Computed values

In the lab, unstrained LaScO3 (Pnma) shows a band gap of 6.0 eV (onset of optical conductivity). rhombohedral LaScO₃ (R-3c, #167) (using the LaAlO₃ cell parameters) was studied in HSE06, where its calculated smallest direct gap equals 6.221 eV.
HgZnS2 (R3m) (on the lattice of HgZnSe2) was studied in LDA (remark: doubtful: the gap is so narrow that the bands may be crossed or inverted), where its calculated smallest direct gap equals 0.029 eV.
Experimentally, Ga0.5In0.5As (alloy, F-43m) has a band gap of 0.72 eV (polycrystal, 300 K, direct, n = 5e16 to 2.5e18 cm-3, photoconductivity). Within PBEsol, CuPt-ordered InGaAs₂ (ε_biax = +2% in the (0001) plane) (remark: doubtful: the gap is so narrow that the bands may be crossed or inverted) is found to have a calculated smallest direct gap of 0.084 eV.
Experimentally, CdSe (F-43m) has a band gap of 1.7 eV (sphalerite, 300 K, direct). zinc-blende CdSe was studied in HSEsol, where its calculated smallest direct gap equals 1.377 eV.
In the lab, ZrO2 (tetragonal, P42/nmc) shows a smallest direct gap of 5.87 eV (film, nanostructure, 5 nm layers in Al2O3 nanolaminate, Al2O3 absorption subtracted, optical transmission and reflection). Within GW (G0W0 from PBEsol), tetragonal ZrO₂ (P4₂/nmc, #137) (ε_biax = +1.5% in the (001) plane) is found to have a calculated smallest direct gap of 5.412 eV.
orthorhombic CdInGaO₄ (Imma, #74) was studied in HSE06@PBE, where its calculated smallest direct gap equals 2.421 eV.
Within PBEsol, BaSrHf2O6 (P4/mmm) (+3% biaxial strain in the (110) plane, other dimensions held) is found to have a calculated smallest direct gap of 3.583 eV.
Within PBEsol, BaSrZr2O6 (Cmmm) is found to have a calculated smallest direct gap of 3.320 eV.
A freestanding sheet of HfSSe was studied in HSE06, where its calculated smallest direct gap equals 2.420 eV.
In experiments on unstrained CdZnSe2 (alloy, F-43m), the band gap is 2.1 eV (experimental value quoted from Adachi's 2009 compilation). CdZnSe2 (P3m1) (+1% biaxial strain in the (0001) plane) was studied in PBEsol, where its calculated smallest direct gap equals 0.658 eV.
HfZrSi2O8 (Cmm2) was studied in PBE0, where its calculated smallest direct gap equals 5.354 eV.
SrPbTi2O6 (P4/mmm) (+2% biaxial strain in the (001) plane, other dimensions held) was studied in LDA, where its calculated smallest direct gap equals 1.908 eV.